DFT results

hcp Hf in P63/mmc was studied in DFT (PBEsol) (remark: without LO-TO splitting), where its highest Γ-point phonon frequency equals 105 cm-1.
Co3NiSi4 in R3 was studied in DFT-LDA (remark: doubtful: it includes the strain energy of another functional's geometry), where its E_f equals -0.74 eV per atom.
Within LAK, ScB₃O₆ in C2, No. 5 is found to have a hole effective mass (harmonic mean over directions) of 2.198 m_e.
Within DFT (PBE), HfNb₃Si₃Ge in Pm, No. 6 (+1% uniaxial strain along [010], other dimensions held) is found to have an avg. NN distance rNN of 2.559 Å, a d_min(Ge–first shell) of 2.551 Å and a longest Ge–X distance (X = first-shell neighbor) of 2.887 Å.
In3As2Sb in I-4m2 was studied in HSE06 hybrid DFT, where its calculated band gap equals 0.00 eV.
WMo₃S₈ in Pmm2, No. 25 (+3% biaxial strain in the (010) plane) was studied in rev-vdW-DF2, where its hole effective mass (harmonic mean over directions) equals 0.646 m_e, its total energy per atom referenced to zero strain equals 25.67 meV per atom and its average in-plane normal stress (+ tensile, − compressive) equals 7.480 GPa.
Hf₃TiO₈ in I-42m, No. 121 (+2.4% uniaxial strain along [110]) was studied in r2SCAN meta-GGA (remark: doubtful), where its CBM effective mass equals 2.75 m_e.
Within revPBE, CsVI3 in P63/mmc (spins ferromagnetic) is found to have a highest spin moment of any atom of 2.516 μ_B. Measurements on CsVI3 (P63/mmc) find an ordered moment of 1.64 μB (for V, neutron diffraction).
Y3CF5 in P-62m was studied in r2SCAN meta-GGA (remark: doubtful), where its CBM effective mass equals 0.65 m_e.
Within r2SCAN meta-GGA, Pd (palladium) is found to have a DOS within ~0.2 eV of EF of 2.143 states/eV per atom and an average electron speed at the Fermi level of 2.830 10⁵ m/s.
Ge₂InSbS₅ in R3m, No. 160 was studied in DFT-LDA, where its calculated band gap equals 0.00 eV.
CdI2-type stannic selenide (at 4 GPa) was studied in PBE+D3(BJ), where its unit cell dimension a equals 3.781 Å, its unit cell dimension c equals 5.641 Å, its calculated density equals 6.576 g/cm³, its avg. NN distance rNN equals 2.699 Å, its d_min(Se–first shell) equals 2.699 Å and its longest Se–X distance (X = first-shell neighbor) equals 2.699 Å. In the lab, SnSe2 (P-3m1) at ambient pressure shows a = 3.81, c = 6.14 Å (single crystal). In the lab, SnSe2 (trigonal, P-3m1) at ambient pressure shows a density of 6.01 g/cm³.
LaIr₃ in R-3m, No. 166 (at 12 GPa) was studied in vdW-DF-cx, where its DOS within ~0.4 eV of EF equals 0.880 states/eV per atom.
Within DFT-LDA, Ga3AlAs3Sb in Cm (remark: doubtful: the gap is so narrow that the bands may be inverted) is found to have a CBM effective mass of 0.03 m_e.
Within DFT (PBEsol), β-trisilicon tetranitride in P6₃/m, No. 176 (+0.5% uniaxial strain along [0001]) is found to have a calculated direct gap Eg,dir of 4.280 eV. Measurements on unstrained Si3N4 (cubic spinel, Fd-3m) find a band gap of 4.8 eV (powder, soft X-ray absorption and emission spectroscopy).
Within MACE-MPA-0 (machine-learned potential), Zr₅CuPb₃ in P6₃/mcm, No. 193 (+0.5% biaxial strain in the (0001) plane) is found to have a total energy per atom referenced to zero strain of 0.874 meV per atom and an average in-plane normal stress (+ tensile, − compressive) of 1.256 GPa.
Within DFT (PBEsol), WAs in I4₁md, No. 109 (on the lattice of NbAs) is found to have an avg. NN distance rNN of 2.605 Å and a mean bond length between the W site and its 6 nearest neighbours of 2.607 Å.
Within DFT (PBEsol), PdGa₂ in I4/mcm, No. 140 is found to have a V/N of 16.1 A^3/atom.
Within optB88-vdW, NbWS4 in Cm is found to have an E_f of -1.19 eV per atom.
Pb4Te3Se in Pm-3m was studied in mBJ, where its calculated band gap equals 0.42 eV.
Within SevenNet-l3i5 (machine-learned potential), NaAl₂NbO₆ in P4mm, No. 99 is found to have a lowest ω_opt(Γ) (< 0 if imaginary) of -92.11 cm-1.
Within DFT (PBE), Mn2Ir4HgGe in R-3m (-1.5% biaxial strain in the (0001) plane) is found to have a unit cell dimension a of 4.313 Å, a unit cell dimension c of 21.97 Å, a calculated density of 16.21 g/cm³, an avg. NN distance rNN of 2.573 Å, a d_min(Mn–first shell) of 2.563 Å and a longest Mn–X distance (X = first-shell neighbor) of 3.125 Å.
Within DFT (PBE), Cr₆PAs₃ in Cmc2₁, No. 36 is found to have a V/N of 14.1 A^3/atom.
Within DFT (PBEsol), Mg4S2SeTe in P3m1 is found to have a hole effective mass (harmonic mean over directions) of 0.474 m_e.